Computed values

tetragonal CaCuGa<sub>2</sub>Ge (#107) was studied in r2SCAN+rVV10 (remark: doubtful: it includes the strain energy of another functional's geometry), where its formation energy equals -0.44 eV per atom. BaCoNiAs2 (I-4m2) was studied in DFT (r2SCAN), where its lowest optical phonon at the zone centre (negative if imaginary) equals 93.00 cm⁻¹. rhombohedral LiSmS<sub>2</sub> (#166) was studied in DFT-PBEsol, where its magnetic moment equals 1.25 μB per atom. AgPS (Pnma) (at 3 GPa) was studied in hybrid DFT (HSE06), where its calculated smallest direct gap equals 1.062 eV. Within OFR2, tetragonal Ti<sub>4</sub>NbC<sub>4</sub> (#87) is found to have a density of states within about 0.2 eV of the Fermi level of 0.414 states/eV per atom. Within DFT (LDA), Ga3AlN3P (P3m1) is found to have a volume of 13.0 Å³ per atom. trigonal Li<sub>2</sub>BaCaAs<sub>2</sub> (#164) was studied in PET-OMat-S (machine-learned potential) (remark: doubtful), where its mean lattice thermal conductivity at 300 K equals 1.448 W/(m K), its lattice thermal conductivity across the c axis at 300 K equals 1.743 W/(m K), its lattice thermal conductivity along the c axis at 300 K equals 0.856 W/(m K) and its mean lattice thermal conductivity at 300 K with a single isotope of each element equals 1.461 W/(m K). rhombohedral LuAgZn<sub>2</sub> (#166) (lattice parameters set to LaAgZn<sub>2</sub> values) was studied in hybrid DFT (HSE06), where its calculated band gap equals 0.00 eV. hexagonal BaBi (#189) was studied in DFT-PBEsol, where its shear modulus (Hill average) equals 13.06 GPa, its Young's modulus (Hill average) equals 33.99 GPa, its elastic constant C11 equals 43.11 GPa, its elastic constant C12 equals 25.53 GPa, its elastic constant C13 equals 18.54 GPa and its elastic constant C33 equals 45.21 GPa. monoclinic AuAlS<sub>2</sub> (#5) was studied in DFT (LDA), where its volume equals 20.4 Å³ per atom. monoclinic NaO<sub>2</sub>Cl (#15) was studied in DFT-PBEsol, where its lattice constant a equals 6.523 Å, its lattice constant b equals 6.450 Å, its lattice constant c equals 6.447 Å, its density equals 2.496 g/cm³, its mean distance to the nearest neighbour equals 1.783 Å and its β of the conventional cell equals 117.5 °. In experiments on it, b = 6.442 Å (diffraction, on the paper's own axes) and the density is 2.468 g/cm³. tetragonal Zn<sub>2</sub>ScPd<sub>3</sub> (#123) was studied in WC, where its volume equals 15.0 Å³ per atom.